crystal	symmetry	system	functional	remark	atomic volume [Å^3/atom]	lab value
hexagonal Mn3 N1	P6<sub>3</sub>22	(10-10) plane strained biaxially by +1.6%	SevenNet-l3i5 (machine-learned potential)	-	10.8	-
orthorhombic Fe2 Te3 Tl1	Cmcm	↑↑ spin arrangement	MS0	doubtful	27.9	-
tetragonal elemental rubidium	I4/mmm	-	vdW-DF	-	75.5	Rb (Im-3m): volume = 88.37 Å³/atom (77 K, diffraction)
orthorhombic Ir1 Si1 Ti1	Pnma	-	r2SCAN+SOC	-	14.4	-
tetragonal Co3 Ti5	P4/mmm	at 12 gigapascals	GGA-PBEsol	-	12.6	-
monoclinic Lu6 Se5	C2/m	-	GGA-PBEsol	-	22.5	-
tetragonal Ca1 Mn1 Sb2	P4/nmm	(001) plane strained biaxially by +3%	r²SCAN	-	27.2	-
3R delafossite YCuO<sub>2</sub>	-	(0001) plane strained biaxially by +3%	GGA-PBEsol	-	15.6	-
Hg2Zn3S4Te	R3m	-	LDA	-	22.1	-
monoclinic Ag5 Au1	C2/m	at 16 gigapascals	PET-OMat-S (machine-learned potential)	-	15.8	-
orthorhombic Ge1 Mo2 Pd2 Si1	Pmc2<sub>1</sub>	-	r²SCAN	-	14.6	-
trigonal Ca1 O8 Sc4 Sr1	P-31m	-	r²SCAN	-	16.4	-